First-principles data

PBEsol run on Sr₂MnFeO₆ in P4/mmm, tetragonal, (001) biaxial strain, ε = +1.5% finished: unit-cell parameter a = 3.850 Å, lattice parameter c = 7.521 Å, density ρ = 5.691 g/cm^3, mean NN distance = 2.058 Å, shortest O nearest-neighbour distance = 1.868 Å, longest O bond length in the first coordination shell = 1.925 Å
r²SCAN+rVV10 run on Ag₄Bi in Ccce, orthorhombic, pressure: 1 GPa finished: electronic DOS in a window of about ±0.2 eV centered on the Fermi energy = 0.299 states/eV per atom
vdW-DF-cx run on In₄AlP₅ in R3m, rhombohedral, +2% [0001] uniaxial strain finished: theoretical bandgap energy = 0.91 eV [experiment: Al0.2In0.8P (P63mc): band gap = 1.8 eV (nanostructure, 300 K, broad cathodoluminescence peak assigned to the shell)]
BLYP run on NiAuPd₂In₂ in P3m1, trigonal finished: electronic DOS in a window of about ±0.2 eV centered on the Fermi energy = 0.478 states/eV per atom
LDA run on InGa2As3 in P3m1 (remark: without LO-TO splitting) finished: maximum zone-center phonon frequency (no LO-TO splitting) = 263 cm-1
PET-OMat-S (machine-learned potential) run on MnCuPtGa in F4̄3m, cubic finished: mean atomic volume = 14.1 A^3/atom
MACE-MPA-0 (machine-learned potential) run on AlB2-type YB2 in P6/mmm finished: mean atomic volume = 11.9 A^3/atom [experiment: volume = 11.98 Å³/atom (diffraction)]
MACE-MPA-0 (machine-learned potential) run on BaSrZrSnO₆ in P4/nmm, tetragonal finished: bulk modulus K = 142 GPa
PBEsol run on TiTa₂CN₂ in P3̄m1, trigonal finished: density ρ = 12.08 g/cm^3, mean NN distance = 2.160 Å, unit-cell parameter a = 3.080 Å, lattice parameter c = 7.524 Å, mean Ta-site bond distance (CN = 6) = 2.195 Å
SevenNet-0 (machine-learned potential) run on NiCu in P6̄m2, hexagonal finished: E − E(P4/nmm) = 8.58 meV/atom
PBEsol run on MgLa₂Ge₂ in P4/mbm, tetragonal, -3% [110] uniaxial strain finished: electronic DOS in a window of about ±0.2 eV centered on the Fermi energy = 0.403 states/eV per atom, elastic strain energy = 7.758 meV/atom, uniaxial stress (tension positive) = -3.147 GPa
revPBE run on NaCl-type AgCl finished: bulk modulus K = 33 GPa [experiment: bulk modulus = 43.4 GPa (295 K, calculated from measured elastic constants)]